First-principles data

monoclinic LaWON$_{2}$ (P2$_{1}$/c, #14) by DFT-r2SCAN → calculated E$_{g}$ 0.00 eV
monoclinic BaMnGaF$_{7}$ (C2/c, #15) by DFT-HSE06 → calculated E$_{g}$ 5.25 eV
InRhBr6 (C2) by r²SCAN+rVV10 → calculated E$_{g}$ 1.77 eV
orthorhombic LaGeF (Cmcm, #63) by DFT-HSE06 → calculated E$_{g}$ 0.00 eV
tetragonal Rb$_{2}$PdF$_{5}$ (P4/mmm, #123) by DFT-r2SCAN → calculated E$_{g}$ 1.17 eV
CaInSe2 (P4/mmm) by r²SCAN+rVV10 → calculated E$_{g}$ 0.00 eV
Ba3SrSb2O9 (P-3m1) by DFT-HSE06 → calculated E$_{g}$ 2.74 eV
BiGaTeO6 (P312) by DFT-r2SCAN → calculated E$_{g}$ 2.84 eV [expt.: band gap = 3.49 eV (298 K, UV-vis diffuse reflectance)]
Rb2Hg2UBr6 (C2/m, No. 12) by DFT-HSE06 → calculated E$_{g}$ 2.31 eV
orthorhombic SrCaCuO$_{3}$ (Imm2, #44) by DFT-HSE06 → calculated E$_{g}$ 3.22 eV
monoclinic Tl$_{2}$Cr$_{2}$GeSe$_{6}$ (C2/m, #12) by DFT-HSE06 → calculated E$_{g}$ 0.50 eV
Ba3CaSi2 (Ibam) by GW (G0W0@HSE06) → calculated E$_{g}$ 0.46 eV